Calculated properties

compound	space group	system	lab value	theory	remark	result
AgCuSnTe3	P21/m	neutral H interstitial, 24-atom cell	-	r²SCAN	-	max. displacement of host atoms 0.403 Å
RbEuS₂	No. 166	(11-20) surface plane, thickness t = 8.3 Å	-	PBEsol	-	magnetic moment per atom 1.50 μB/atom
Ni₄Cu	No. 12	-	-	PBEsol+SOC	-	density of states within about 0.4 eV of the Fermi energy 1.441 states/eV per atom; largest atomic spin magnetic moment 0.576 μB; maximum magnitude of the site-projected orbital moment 0.043 μB
NbPd₂Al	No. 123	substitutional mercury impurity at the aluminum site (HgAl), substitution level 1/8	-	PBEsol	-	substitution energy E_sub 1.92 eV
TiPtAu	No. 129	(001) surface plane, thickness t = 8.5 Å	-	HSE06	-	E_vac − EF 5.15 eV
CoPd₂Ni₄	No. 160	-	-	EAM (force field)	-	B0 154 GPa
SnSi₄	No. 15	substitutional phosphorus impurity at the silicon site (PSi) (site 2 of 4), substitution level 1/24	-	HSE06	doubtful	substitution energy E_sub 0.36 eV
Te₂O₃F₂	No. 2	-	a = 5.153, b = 6.257, c = 6.888 Å (single crystal, single-crystal X-ray diffraction, on the paper's own axes)	HSE06+D3	-	cell parameter a 5.225 Å; unit-cell edge length b 6.234 Å; cell length c 6.984 Å
Fe₃Pd₅	No. 65	neutral iron vacancy defect (VFe) (next to 2 Fe and 10 Pd), supercell size: 32 atoms	-	r²SCAN	-	average outward displacement of the defect's nearest neighbors -0.014 Å; max. displacement of host atoms 0.106 Å
FeSN	Pmn21	-	-	LDA	-	density of states within about 0.4 eV of the Fermi energy 0.390 states/eV per atom; spin polarisation in the vicinity of the Fermi level -27.26 %; largest atomic spin magnetic moment 0.803 μB
Mo₃ReS₆Te₂	No. 1	substitutional chlorine impurity at the sulfur site (ClS) (site 6 of 6), substitution level 1/12	-	PBEsol+DMFT	-	max. long-lived d moment (PM state) 0.143 μB; max. instantaneous d moment 1.754 μB
In₂Al₂NP₃	No. 25	neutral aluminum vacancy defect (VAl), supercell size: 32 atoms	-	PBEsol+SOC	doubtful	cell spin magnetic moment 0.177 μB; largest atomic spin magnetic moment 0.025 μB